Relaxed structures from a DFT study of Pb on Cd's site in CdS (F-43m)

They can include metastable forms and reference structures, such as a clean host or a free molecule. Learned potentials proposed many of the starting structures, and made any amorphous part.

A periodic cell (Cd26PbS27, charge +2), relaxed in r2SCAN with forces of up to 0.16 eV/Å left:
54
Lattice="-8.8163 0 8.8163 0 8.8163 8.8163 -8.8163 8.8163 0" pbc="T T T"
Cd -3.003 3.006 0.06
Cd -5.831 5.837 0.06
Cd -5.871 2.936 2.944
Cd -2.938 5.874 2.942
Cd -2.985 0.06 2.99
Cd -0.058 3.002 2.999
Cd -8.748 5.827 2.987
Cd -5.825 8.76 2.992
S -4.406 4.4 4.41
S -7.349 7.348 4.42
S -10.272 10.272 4.415
Cd -5.825 0.061 5.824
Cd -8.762 2.999 5.819
Cd -0.062 5.836 5.832
Cd -2.997 8.761 5.82
Cd -2.941 2.939 5.877
Cd -11.743 5.9 5.887
Cd -5.874 5.873 5.879
Cd -8.816 8.818 5.904
Cd -5.898 11.75 5.894
S -10.286 7.341 7.348
S -7.346 10.28 7.348
S -7.358 4.406 7.357
S -4.413 7.35 7.355
S -13.219 10.27 7.359
S -10.278 13.211 7.356
Pb -8.818 0.029 8.813
Cd -5.819 3.001 8.756
Cd -2.983 5.837 8.759
Cd -8.816 5.909 8.815
Cd -11.73 8.819 8.816
Cd -5.904 8.82 8.816
Cd -8.816 11.735 8.816
S -10.274 4.407 10.276
S -13.214 7.349 10.283
S -7.346 7.343 10.286
S -16.164 10.27 10.286
S -10.285 10.28 10.286
S -4.409 10.269 10.275
S -13.219 13.226 10.302
S -7.347 13.205 10.28
S -10.251 16.173 10.265
Cd -5.89 5.899 11.741
Cd -8.817 8.821 11.728
Cd -11.74 11.748 11.734
S -10.28 7.352 13.218
S -13.226 10.306 13.223
S -7.358 10.271 13.221
S -16.146 13.228 13.231
S -10.303 13.225 13.218
S -13.223 16.145 13.223
S -13.23 13.228 16.144
S -10.289 10.275 16.164
S -16.187 16.177 16.191

A periodic cell (Cd26PbS27), relaxed in r2SCAN:
54
Lattice="-8.8163 0 8.8163 0 8.8163 8.8163 -8.8163 8.8163 0" pbc="T T T"
Cd -5.88 2.984 2.912
Cd -3 0.041 2.996
Cd -8.823 5.854 2.976
S -4.407 4.429 4.4
S -7.348 7.365 4.389
S -10.285 10.302 4.408
Cd -5.814 0.051 5.808
Cd -8.775 2.97 5.856
Cd -2.921 2.983 5.869
Cd -11.743 5.879 5.873
Cd -5.874 5.921 5.86
Cd -8.816 8.832 5.871
S -7.334 4.44 7.332
S -10.281 7.353 7.338
S -4.399 7.361 7.34
S -13.201 10.307 7.327
S -7.342 10.286 7.341
S -10.27 13.252 7.343
Cd -11.761 2.974 8.831
Cd -5.844 2.987 8.773
Cd -2.987 5.85 8.807
Cd -14.642 5.859 8.789
Cd -8.812 5.902 8.81
Cd -11.747 8.836 8.801
Cd -5.874 8.829 8.814
Cd -8.808 11.769 8.803
Pb -8.797 17.535 8.845
S -10.284 4.434 10.285
S -13.221 7.36 10.267
S -7.336 7.35 10.282
S -10.271 10.29 10.272
S -4.412 10.302 10.284
S -13.229 13.207 10.294
S -7.349 13.257 10.264
S -16.056 10.429 10.37
S -10.481 16.022 10.465
Cd -11.76 5.909 11.748
Cd -5.875 5.88 11.745
Cd -8.806 8.831 11.743
Cd -11.741 11.761 11.746
Cd -8.833 2.987 11.771
Cd -14.666 8.837 11.758
S -10.273 7.354 13.214
S -13.207 10.287 13.22
S -7.33 10.305 13.196
S -16.138 13.209 13.212
S -10.285 13.201 13.238
S -13.222 16.136 13.225
Cd -8.801 5.859 14.637
Cd -11.75 8.827 14.672
Cd -14.683 11.751 14.686
S -15.984 16.047 15.974
S -10.345 10.389 16.085
S -13.201 13.204 16.143

A periodic cell (Cd26PbS27, charge +1, atomic moments summing to 0.7 μB), relaxed in r2SCAN:
54
Lattice="-8.8163 0 8.8163 0 8.8163 8.8163 -8.8163 8.8163 0" pbc="T T T"
Cd -2.969 2.991 0.037
Cd -5.872 2.97 2.926
Cd -2.988 0.046 2.986
Cd -0.037 2.998 2.971
Cd -8.782 5.842 2.981
Cd -5.831 8.795 2.966
S -4.402 4.428 4.396
S -7.348 7.362 4.404
S -10.282 10.294 4.408
Cd -5.819 0.05 5.816
Cd -8.763 2.99 5.834
Cd -2.963 8.79 5.834
Cd -2.934 2.972 5.863
Cd -11.737 5.893 5.881
Cd -5.87 5.904 5.863
Cd -8.815 8.836 5.881
Cd -5.879 11.748 5.88
S -7.341 4.432 7.341
S -10.278 7.356 7.337
S -4.406 7.357 7.346
S -13.21 10.297 7.334
S -7.342 10.286 7.344
S -10.272 13.231 7.343
Cd -5.83 2.998 8.764
Cd -14.637 5.845 8.832
Cd -2.982 5.84 8.778
Cd -8.811 5.914 8.807
Cd -11.734 8.839 8.797
Cd -5.883 8.83 8.813
Cd -8.81 11.758 8.806
Pb -8.805 17.618 8.818
S -10.276 4.43 10.275
S -13.21 7.363 10.265
S -7.337 7.352 10.279
S -10.273 10.289 10.273
S -4.41 10.291 10.281
S -13.218 13.219 10.3
S -7.346 13.233 10.27
S -16.08 10.375 10.353
S -10.372 16.081 10.371
Cd -11.751 5.906 11.744
Cd -5.881 5.893 11.738
Cd -8.801 8.836 11.729
Cd -11.735 11.751 11.738
S -10.267 7.36 13.207
S -13.212 10.298 13.22
S -7.335 10.294 13.206
S -16.136 13.219 13.218
S -10.293 13.218 13.224
S -13.218 16.14 13.22
Cd -8.837 5.846 14.635
S -10.345 10.365 16.088
S -13.212 13.217 16.139
S -16.067 16.088 16.066

A periodic cell (Cd63PbS64, charge +2), relaxed in r2SCAN:
128
Lattice="-11.755 0 11.755 0 11.755 11.755 -11.755 11.755 0" pbc="T T T"
Cd -5.881 5.883 0.003
Cd -3.009 3.011 0.065
Cd -8.756 8.759 0.066
Cd -2.999 0.068 3.003
Cd -5.893 2.95 2.951
Cd -0.064 3.01 3.008
Cd -8.801 5.859 2.953
Cd -2.951 5.895 2.952
Cd -11.685 8.756 3
Cd -5.861 8.803 2.954
Cd -8.752 11.694 3.004
S -4.405 4.403 4.407
S -7.346 7.344 4.409
S -10.286 10.289 4.424
S -13.214 13.218 4.423
Cd -5.876 0.003 5.878
Cd -8.804 2.951 5.862
Cd -2.95 2.951 5.896
Cd -11.752 5.881 5.876
Cd -5.876 5.875 5.879
Cd -0.002 5.883 5.881
Cd -14.69 8.822 5.895
Cd -8.801 8.803 5.896
Cd -2.952 8.804 5.862
Cd -11.752 11.755 5.919
Cd -5.878 11.754 5.877
Cd -8.819 14.696 5.899
S -10.291 7.344 7.347
S -4.406 7.345 7.349
S -7.344 10.29 7.347
S -16.163 13.216 7.347
S -13.217 16.163 7.347
S -7.348 4.403 7.351
S -13.225 10.282 7.354
S -10.281 13.226 7.354
Cd -11.692 3.009 8.749
Cd -8.752 0.069 8.753
Cd -5.86 2.951 8.806
Cd -14.693 5.902 8.818
Cd -8.803 5.894 8.805
Cd -2.951 5.862 8.805
Cd -17.615 8.822 8.819
Cd -11.749 8.823 8.822
Cd -5.893 8.804 8.804
Cd -0.067 8.759 8.757
Cd -3.006 11.695 8.751
Cd -14.688 11.761 8.822
Cd -8.821 11.751 8.822
Cd -11.759 14.69 8.822
Cd -5.899 14.696 8.819
Cd -8.82 17.619 8.82
S -10.292 4.419 10.292
S -7.345 7.344 10.293
S -13.227 7.352 10.284
S -16.157 10.282 10.285
S -10.285 10.285 10.287
S -4.42 10.291 10.29
S -19.088 13.217 10.295
S -13.223 13.223 10.287
S -7.352 13.226 10.283
S -16.164 16.163 10.294
S -10.282 16.156 10.284
S -13.218 19.087 10.293
Cd -8.748 3.009 11.691
Cd -2.998 8.759 11.691
Pb -11.756 0.017 11.754
Cd -11.755 5.921 11.755
Cd -5.874 5.882 11.754
Cd -14.689 8.823 11.761
Cd -8.82 8.823 11.751
Cd -17.592 11.756 11.758
Cd -11.755 11.756 11.756
Cd -5.918 11.757 11.754
Cd -14.688 14.69 11.751
Cd -8.821 14.69 11.76
Cd -11.754 17.594 11.756
S -13.218 4.42 13.219
S -16.164 7.344 13.22
S -10.283 7.352 13.227
S -19.088 10.29 13.223
S -13.224 10.285 13.225
S -7.352 10.283 13.226
S -22.039 13.221 13.227
S -16.157 13.226 13.229
S -10.285 13.223 13.225
S -4.419 13.217 13.217
S -19.103 16.162 13.24
S -13.226 16.156 13.228
S -7.344 16.162 13.219
S -16.155 19.109 13.237
S -10.288 19.085 13.221
S -13.21 22.047 13.216
Cd -8.818 5.901 14.693
Cd -11.76 8.823 14.69
Cd -5.894 8.822 14.692
Cd -14.689 11.752 14.689
Cd -8.821 11.761 14.689
Cd -17.612 14.695 14.692
Cd -11.75 14.69 14.689
Cd -14.69 17.618 14.691
S -13.218 7.345 16.165
S -16.164 10.291 16.166
S -10.284 10.283 16.158
S -19.105 13.239 16.161
S -13.228 13.226 16.158
S -7.345 13.216 16.165
S -22.025 16.162 16.163
S -16.165 16.167 16.165
S -10.291 16.162 16.166
S -19.099 19.102 16.166
S -13.234 19.108 16.157
S -16.156 22.029 16.159
Cd -8.819 8.822 17.615
Cd -11.757 11.757 17.592
Cd -14.692 14.695 17.611
Cd -17.633 17.637 17.633
S -13.222 10.291 19.089
S -16.162 13.24 19.104
S -10.294 13.218 19.09
S -19.101 16.168 19.101
S -13.24 16.162 19.104
S -22.029 19.109 19.11
S -16.165 19.102 19.099
S -19.106 22.029 19.108
S -13.228 13.224 22.039
S -16.163 16.163 22.026
S -19.108 19.109 22.03
S -22.051 22.048 22.053

A periodic cell (Cd63PbS64), relaxed in r2SCAN:
128
Lattice="-11.755 0 11.755 0 11.755 11.755 -11.755 11.755 0" pbc="T T T"
Cd -2.965 2.97 0.015
Cd -5.863 5.868 0.01
Cd -5.884 2.954 2.938
Cd -8.82 5.892 2.929
Cd -3.008 0.015 3.006
Cd -0.014 2.983 2.976
S -4.409 4.415 4.408
S -7.348 7.354 4.402
S -10.289 10.288 4.397
S -13.231 13.23 4.409
Cd -5.874 0.018 5.874
Cd -8.806 2.952 5.863
Cd -2.94 2.953 5.881
Cd -11.734 5.861 5.892
Cd -5.877 5.892 5.873
Cd -0.012 5.873 5.867
Cd -8.818 8.827 5.87
Cd -5.871 11.746 5.879
Cd -11.757 11.758 5.872
S -7.342 4.414 7.341
S -10.279 7.354 7.344
S -4.405 7.354 7.345
S -13.221 10.284 7.341
S -7.35 10.285 7.346
S -16.155 13.23 7.345
S -10.288 13.222 7.343
S -13.225 16.166 7.351
Cd -8.747 0.02 8.745
Cd -11.734 2.969 8.787
Cd -5.864 2.952 8.805
Cd -14.688 5.872 8.818
Cd -8.808 5.892 8.807
Cd -2.933 5.89 8.815
Cd -11.754 8.819 8.814
Cd -5.876 8.826 8.812
Cd -14.69 11.756 8.812
Cd -8.817 11.76 8.815
Cd -11.752 14.697 8.815
Cd -5.873 14.69 8.816
S -10.277 4.419 10.278
S -13.22 7.346 10.285
S -7.343 7.353 10.28
S -16.162 10.286 10.281
S -10.283 10.284 10.284
S -4.403 10.285 10.287
S -19.092 13.234 10.272
S -13.221 13.222 10.282
S -7.344 13.22 10.288
S -16.151 16.165 10.277
S -10.286 16.167 10.286
S -13.221 19.117 10.283
Cd -8.774 2.983 11.735
Cd -5.885 5.868 11.736
Cd -14.692 8.821 11.75
Cd -17.632 11.759 11.747
Cd -11.753 5.881 11.754
Cd -8.814 8.819 11.755
Cd -2.999 8.762 11.755
Cd -11.752 11.757 11.752
Cd -5.874 11.757 11.757
Cd -14.689 14.696 11.752
Cd -8.816 14.696 11.751
Cd -11.753 17.644 11.751
Pb -11.741 23.424 11.779
S -13.227 4.417 13.228
S -10.282 7.345 13.223
S -16.162 7.354 13.224
S -19.106 10.289 13.216
S -13.221 10.285 13.221
S -7.339 10.282 13.224
S -16.161 13.223 13.217
S -10.281 13.222 13.222
S -4.412 13.229 13.232
S -19.081 16.177 13.23
S -13.217 16.165 13.217
S -7.353 16.167 13.224
S -16.197 19.054 13.237
S -10.286 19.12 13.217
S -21.926 13.358 13.333
S -13.412 21.879 13.404
Cd -14.699 5.891 14.696
Cd -8.815 5.875 14.691
Cd -17.634 8.826 14.688
Cd -11.751 8.82 14.691
Cd -20.538 11.759 14.721
Cd -14.69 11.76 14.688
Cd -8.812 11.755 14.69
Cd -17.629 14.693 14.692
Cd -11.752 14.695 14.688
Cd -14.692 17.622 14.697
Cd -11.763 20.519 14.749
Cd -17.634 20.562 14.694
S -13.226 7.353 16.16
S -16.159 10.285 16.156
S -10.28 10.284 16.163
S -19.078 13.226 16.182
S -13.217 13.222 16.16
S -7.344 13.229 16.156
S -22.03 16.177 16.181
S -16.159 16.151 16.166
S -10.277 16.165 16.151
S -19.099 19.089 16.162
S -13.231 19.053 16.202
S -16.197 22.015 16.201
Cd -14.693 8.825 17.629
Cd -11.748 11.757 17.63
Cd -20.568 14.692 17.631
Cd -14.688 14.69 17.633
Cd -17.628 17.627 17.631
Cd -20.564 20.567 17.625
Cd -14.69 20.561 17.637
S -13.218 10.286 19.101
S -16.172 13.223 19.089
S -10.273 13.232 19.09
S -19.095 16.151 19.1
S -13.225 16.167 19.092
S -22.024 19.063 19.064
S -16.156 19.087 19.104
S -19.063 22.023 19.065
Cd -11.748 8.768 20.511
Cd -14.713 11.752 20.547
Cd -20.564 17.625 20.564
Cd -17.623 20.567 20.564
S -21.865 21.893 21.859
S -13.309 13.325 21.952
S -16.17 16.168 22.035
S -19.061 19.061 22.024
Cd -20.513 20.524 23.495

A periodic cell (Cd63PbS64, charge +1, atomic moments summing to 0.7 μB), relaxed in r2SCAN:
128
Lattice="-11.755 0 11.755 0 11.755 11.755 -11.755 11.755 0" pbc="T T T"
Cd -2.991 2.991 0.037
Cd -5.872 5.874 0.004
Cd -8.756 8.757 0.027
Cd -5.893 2.951 2.947
Cd -8.809 5.869 2.945
Cd -3.003 0.031 3.004
Cd -0.036 2.994 2.994
Cd -11.727 8.755 3
Cd -8.762 11.723 2.991
S -4.407 4.408 4.407
S -7.35 7.353 4.403
S -10.29 10.286 4.415
S -13.225 13.221 4.418
Cd -5.878 0.005 5.879
Cd -8.806 2.953 5.861
Cd -2.948 2.952 5.892
Cd -11.75 5.873 5.883
Cd -5.878 5.887 5.875
Cd -0.004 5.876 5.875
Cd -14.695 8.811 5.895
Cd -8.81 8.814 5.889
Cd -11.757 11.758 5.904
Cd -5.875 11.751 5.879
Cd -8.815 14.692 5.891
S -7.347 4.41 7.347
S -10.292 7.349 7.346
S -4.404 7.351 7.349
S -13.227 10.281 7.349
S -7.348 10.291 7.348
S -16.162 13.217 7.348
S -13.217 16.161 7.349
S -10.284 13.223 7.351
Cd -8.754 0.033 8.754
Cd -11.718 2.991 8.765
Cd -5.862 2.953 8.806
Cd -14.692 5.886 8.819
Cd -8.807 5.897 8.807
Cd -2.946 5.869 8.808
Cd -17.615 8.812 8.815
Cd -11.754 8.824 8.821
Cd -5.891 8.813 8.809
Cd -0.028 8.758 8.756
Cd -2.987 11.721 8.766
Cd -14.688 11.758 8.82
Cd -8.822 11.755 8.822
Cd -11.756 14.69 8.821
Cd -5.888 14.691 8.818
Cd -8.812 17.614 8.813
S -10.286 4.418 10.288
S -13.226 7.349 10.284
S -7.346 7.347 10.293
S -16.16 10.282 10.282
S -10.287 10.285 10.288
S -4.414 10.284 10.29
S -19.092 13.223 10.284
S -13.222 13.22 10.287
S -7.349 13.222 10.286
S -16.16 16.162 10.293
S -10.283 16.158 10.285
S -13.222 19.094 10.287
Cd -8.761 2.995 11.72
Cd -2.999 8.754 11.726
Cd -11.755 5.908 11.755
Cd -5.881 5.875 11.751
Cd -14.689 8.825 11.755
Cd -8.821 8.823 11.754
Cd -17.605 11.759 11.752
Cd -11.754 11.756 11.755
Cd -5.903 11.756 11.756
Cd -14.688 14.691 11.753
Cd -8.821 14.69 11.755
Cd -11.755 17.609 11.754
Pb -11.755 23.494 11.763
S -13.222 4.417 13.224
S -16.163 7.348 13.217
S -10.282 7.348 13.228
S -19.094 10.286 13.219
S -13.222 10.285 13.223
S -7.348 10.28 13.228
S -16.159 13.224 13.225
S -10.286 13.22 13.223
S -4.417 13.22 13.226
S -19.093 16.166 13.241
S -13.225 16.159 13.226
S -7.349 16.162 13.217
S -16.175 19.083 13.243
S -10.287 19.094 13.222
S -21.966 13.298 13.299
S -13.312 21.952 13.313
Cd -14.703 5.897 14.702
Cd -8.817 5.888 14.694
Cd -17.619 8.814 14.699
Cd -11.755 8.824 14.688
Cd -5.894 8.812 14.696
Cd -14.688 11.756 14.687
Cd -8.82 11.758 14.688
Cd -17.619 14.693 14.695
Cd -11.753 14.69 14.687
Cd -14.696 17.613 14.698
S -13.216 7.347 16.163
S -16.161 10.292 16.161
S -10.281 10.281 16.161
S -19.091 13.233 16.174
S -13.224 13.223 16.159
S -7.347 13.216 16.163
S -22.025 16.165 16.173
S -16.165 16.155 16.17
S -10.292 16.162 16.16
S -19.099 19.09 16.167
S -13.24 19.082 16.178
S -16.175 22.017 16.178
Cd -14.7 8.813 17.618
Cd -8.814 8.813 17.616
Cd -11.752 11.758 17.605
Cd -14.692 14.691 17.622
Cd -17.631 17.628 17.634
S -13.219 10.285 19.094
S -16.168 13.233 19.096
S -10.283 13.222 19.092
S -19.096 16.155 19.1
S -13.238 16.163 19.097
S -22.022 19.084 19.091
S -16.163 19.088 19.103
S -19.09 22.018 19.092
S -13.293 13.292 21.972
S -16.169 16.163 22.027
S -19.088 19.083 22.025
S -21.956 21.957 21.957

A periodic cell (Cd26PbS27, charge +2), relaxed in HSE06:
54
Lattice="-8.8163 0 8.8163 0 8.8163 8.8163 -8.8163 8.8163 0" pbc="T T T"
Cd -3.008 3.01 0.071
Cd -5.828 5.831 0.073
Cd -5.869 2.942 2.946
Cd -2.944 5.871 2.946
Cd -2.993 0.075 2.997
Cd -0.071 3.007 3.006
Cd -8.738 5.826 2.99
Cd -5.821 8.748 2.996
S -4.406 4.397 4.41
S -7.346 7.345 4.426
S -10.276 10.276 4.425
Cd -5.817 0.076 5.817
Cd -8.748 3.007 5.811
Cd -0.074 5.83 5.827
Cd -3.001 8.75 5.817
Cd -2.943 2.944 5.873
Cd -11.741 5.901 5.889
Cd -5.869 5.87 5.873
Cd -8.815 8.818 5.904
Cd -5.898 11.748 5.896
S -10.283 7.344 7.349
S -7.348 10.278 7.349
S -7.353 4.414 7.353
S -4.421 7.347 7.351
S -13.209 10.275 7.356
S -10.28 13.202 7.353
Cd -5.811 3.007 8.745
Cd -2.988 5.83 8.745
Pb -8.817 0.013 8.817
Cd -8.817 5.909 8.816
Cd -11.729 8.819 8.817
Cd -5.904 8.82 8.816
Cd -8.816 11.733 8.816
S -10.279 4.415 10.281
S -13.208 7.346 10.286
S -7.349 7.345 10.284
S -16.169 10.269 10.28
S -10.283 10.279 10.284
S -4.419 10.274 10.28
S -13.217 13.228 10.298
S -7.347 13.199 10.283
S -10.261 16.173 10.27
Cd -5.892 5.901 11.741
Cd -8.817 8.82 11.728
Cd -11.738 11.747 11.734
S -10.283 7.349 13.211
S -13.226 10.298 13.223
S -7.354 10.275 13.212
S -16.151 13.229 13.232
S -10.297 13.228 13.216
S -13.223 16.15 13.224
S -10.28 10.272 16.169
S -13.231 13.23 16.151
S -16.181 16.175 16.184

A periodic cell (Cd26PbS27, charge +1, net moment 1 μB), relaxed in HSE06 with forces of up to 0.15 eV/Å left:
54
Lattice="-8.8163 0 8.8163 0 8.8163 8.8163 -8.8163 8.8163 0" pbc="T T T"
Cd -2.967 2.989 0.033
Cd -5.868 2.966 2.93
Cd -2.981 0.046 2.979
Cd -0.033 2.994 2.969
Cd -8.782 5.849 2.973
Cd -5.835 8.797 2.963
S -4.401 4.426 4.397
S -7.345 7.358 4.4
S -10.282 10.294 4.403
Cd -5.824 0.049 5.822
Cd -8.767 2.989 5.835
Cd -2.962 8.792 5.837
Cd -2.936 2.968 5.862
Cd -11.739 5.891 5.878
Cd -5.87 5.9 5.864
Cd -8.814 8.835 5.877
Cd -5.876 11.753 5.877
S -7.339 4.424 7.34
S -10.279 7.355 7.337
S -4.4 7.354 7.344
S -13.213 10.296 7.335
S -7.341 10.288 7.342
S -10.276 13.233 7.339
Cd -5.832 2.994 8.768
Cd -2.975 5.847 8.78
Cd -14.644 5.851 8.833
Cd -8.81 5.908 8.807
Pb -17.624 8.812 8.816
Cd -11.739 8.838 8.8
Cd -5.879 8.831 8.811
Cd -8.809 11.764 8.805
S -10.277 4.422 10.277
S -13.215 7.359 10.269
S -7.336 7.352 10.28
S -16.103 10.349 10.33
S -10.274 10.291 10.274
S -4.404 10.291 10.281
S -13.216 13.221 10.291
S -7.342 13.234 10.274
S -10.343 16.11 10.342
Cd -11.751 5.902 11.745
Cd -5.878 5.891 11.74
Cd -8.804 8.835 11.735
Cd -11.739 11.755 11.741
S -10.271 7.356 13.213
S -13.213 10.291 13.219
S -7.335 10.294 13.211
S -16.143 13.221 13.218
S -10.286 13.22 13.221
S -13.217 16.147 13.22
Cd -8.837 5.851 14.642
S -10.324 10.342 16.11
S -13.214 13.22 16.146
S -16.094 16.114 16.094

A periodic cell (Cd26PbS27), relaxed in HSE06:
54
Lattice="-8.8163 0 8.8163 0 8.8163 8.8163 -8.8163 8.8163 0" pbc="T T T"
Cd -5.88 2.984 2.912
Cd -3 0.041 2.996
Cd -8.823 5.854 2.976
S -4.407 4.429 4.4
S -7.348 7.365 4.389
S -10.285 10.302 4.408
Cd -5.814 0.051 5.808
Cd -8.775 2.97 5.856
Cd -2.921 2.983 5.869
Cd -11.743 5.879 5.873
Cd -5.874 5.921 5.86
Cd -8.816 8.832 5.871
S -7.334 4.44 7.332
S -10.281 7.353 7.338
S -4.399 7.361 7.34
S -13.201 10.307 7.327
S -7.342 10.286 7.341
S -10.27 13.252 7.343
Cd -11.761 2.974 8.831
Cd -5.844 2.987 8.773
Cd -2.987 5.85 8.807
Cd -14.642 5.859 8.789
Cd -8.812 5.902 8.81
Cd -11.747 8.836 8.801
Cd -5.874 8.829 8.814
Cd -8.808 11.769 8.803
Pb -8.797 17.535 8.845
S -10.284 4.434 10.285
S -13.221 7.36 10.267
S -7.336 7.35 10.282
S -10.271 10.29 10.272
S -4.412 10.302 10.284
S -13.229 13.207 10.294
S -7.349 13.257 10.264
S -16.056 10.429 10.37
S -10.481 16.022 10.465
Cd -11.76 5.909 11.748
Cd -5.875 5.88 11.745
Cd -8.806 8.831 11.743
Cd -11.741 11.761 11.746
Cd -8.833 2.987 11.771
Cd -14.666 8.837 11.758
S -10.273 7.354 13.214
S -13.207 10.287 13.22
S -7.33 10.305 13.196
S -16.138 13.209 13.212
S -10.285 13.201 13.238
S -13.222 16.136 13.225
Cd -8.801 5.859 14.637
Cd -11.75 8.827 14.672
Cd -14.683 11.751 14.686
S -15.984 16.047 15.974
S -10.345 10.389 16.085
S -13.201 13.204 16.143

A periodic cell (Cd26PbS27, charge +2), relaxed in DD-RSH-CAM with forces of up to 0.11 eV/Å left:
54
Lattice="-8.8163 0 8.8163 0 8.8163 8.8163 -8.8163 8.8163 0" pbc="T T T"
Cd -3.004 3.006 0.068
Cd -5.832 5.835 0.071
Cd -5.87 2.94 2.945
Cd -2.943 5.871 2.946
Cd -2.989 0.071 2.994
Cd -0.067 3.003 3.002
Cd -8.741 5.83 2.986
Cd -5.825 8.751 2.992
S -4.406 4.397 4.41
S -7.347 7.346 4.425
S -10.275 10.275 4.423
Cd -5.822 0.072 5.821
Cd -8.751 3.003 5.814
Cd -0.071 5.834 5.832
Cd -2.997 8.753 5.821
Cd -2.942 2.943 5.875
Cd -11.742 5.9 5.888
Cd -5.87 5.87 5.874
Cd -8.815 8.818 5.903
Cd -5.897 11.748 5.895
S -10.283 7.344 7.349
S -7.347 10.279 7.349
S -7.354 4.413 7.354
S -4.419 7.348 7.352
S -13.211 10.274 7.356
S -10.279 13.205 7.354
Cd -5.815 3.003 8.749
Cd -2.983 5.834 8.748
Pb -8.817 0.011 8.817
Cd -8.817 5.908 8.816
Cd -11.729 8.818 8.817
Cd -5.903 8.819 8.816
Cd -8.815 11.733 8.816
S -10.278 4.413 10.28
S -13.21 7.347 10.285
S -7.348 7.345 10.284
S -16.184 10.256 10.266
S -10.283 10.28 10.284
S -4.417 10.274 10.279
S -13.217 13.229 10.297
S -7.347 13.202 10.283
S -10.248 16.188 10.257
Cd -5.891 5.9 11.741
Cd -8.817 8.819 11.728
Cd -11.739 11.747 11.735
S -10.282 7.349 13.213
S -13.226 10.297 13.223
S -7.355 10.275 13.214
S -16.153 13.23 13.232
S -10.296 13.229 13.216
S -13.223 16.152 13.223
S -10.265 10.258 16.184
S -13.232 13.23 16.152
S -16.195 16.19 16.197

A periodic cell (Cd26PbS27, charge +1, net moment 1 μB), relaxed in DD-RSH-CAM:
54
Lattice="-8.8163 0 8.8163 0 8.8163 8.8163 -8.8163 8.8163 0" pbc="T T T"
Cd -2.972 2.993 0.035
Cd -5.869 2.965 2.93
Cd -2.985 0.048 2.983
Cd -0.035 2.998 2.973
Cd -8.78 5.846 2.976
Cd -5.832 8.795 2.967
S -4.401 4.425 4.397
S -7.346 7.359 4.403
S -10.281 10.293 4.406
Cd -5.82 0.05 5.818
Cd -8.765 2.993 5.83
Cd -0.023 5.847 5.823
Cd -2.966 8.79 5.833
Cd -2.935 2.966 5.863
Cd -11.738 5.893 5.88
Cd -5.869 5.899 5.864
Cd -8.814 8.834 5.88
Cd -5.877 11.752 5.878
S -7.34 4.427 7.341
S -10.278 7.355 7.338
S -4.404 7.356 7.345
S -13.21 10.295 7.336
S -7.342 10.288 7.342
S -10.275 13.23 7.341
Cd -5.828 2.998 8.766
Cd -14.641 5.848 8.836
Cd -2.978 5.844 8.777
Cd -8.81 5.91 8.807
Pb -17.623 8.809 8.815
Cd -11.736 8.836 8.801
Cd -5.882 8.831 8.811
Cd -8.809 11.76 8.805
S -10.276 4.426 10.276
S -13.212 7.36 10.269
S -7.337 7.352 10.279
S -10.274 10.29 10.274
S -4.408 10.291 10.28
S -16.098 10.358 10.335
S -13.216 13.222 10.296
S -7.343 13.231 10.273
S -10.351 16.104 10.35
Cd -11.751 5.9 11.745
Cd -5.88 5.893 11.739
Cd -8.804 8.834 11.732
Cd -11.738 11.754 11.74
S -10.27 7.357 13.21
S -13.213 10.297 13.219
S -7.336 10.293 13.208
S -16.139 13.222 13.218
S -10.291 13.222 13.22
S -13.217 16.144 13.219
S -10.329 10.35 16.104
S -13.214 13.222 16.142
S -16.086 16.108 16.085

A periodic cell (Cd26PbS27), relaxed in DD-RSH-CAM:
54
Lattice="-8.8163 0 8.8163 0 8.8163 8.8163 -8.8163 8.8163 0" pbc="T T T"
Cd -5.88 2.984 2.912
Cd -3 0.041 2.996
Cd -8.823 5.854 2.976
S -4.407 4.429 4.4
S -7.348 7.365 4.389
S -10.285 10.302 4.408
Cd -5.814 0.051 5.808
Cd -8.775 2.97 5.856
Cd -2.921 2.983 5.869
Cd -11.743 5.879 5.873
Cd -5.874 5.921 5.86
Cd -8.816 8.832 5.871
S -7.334 4.44 7.332
S -10.281 7.353 7.338
S -4.399 7.361 7.34
S -13.201 10.307 7.327
S -7.342 10.286 7.341
S -10.27 13.252 7.343
Cd -11.761 2.974 8.831
Cd -5.844 2.987 8.773
Cd -2.987 5.85 8.807
Cd -14.642 5.859 8.789
Cd -8.812 5.902 8.81
Cd -11.747 8.836 8.801
Cd -5.874 8.829 8.814
Cd -8.808 11.769 8.803
Pb -8.797 17.535 8.845
S -10.284 4.434 10.285
S -13.221 7.36 10.267
S -7.336 7.35 10.282
S -10.271 10.29 10.272
S -4.412 10.302 10.284
S -13.229 13.207 10.294
S -7.349 13.257 10.264
S -16.056 10.429 10.37
S -10.481 16.022 10.465
Cd -11.76 5.909 11.748
Cd -5.875 5.88 11.745
Cd -8.806 8.831 11.743
Cd -11.741 11.761 11.746
Cd -8.833 2.987 11.771
Cd -14.666 8.837 11.758
S -10.273 7.354 13.214
S -13.207 10.287 13.22
S -7.33 10.305 13.196
S -16.138 13.209 13.212
S -10.285 13.201 13.238
S -13.222 16.136 13.225
Cd -8.801 5.859 14.637
Cd -11.75 8.827 14.672
Cd -14.683 11.751 14.686
S -15.984 16.047 15.974
S -10.345 10.389 16.085
S -13.201 13.204 16.143
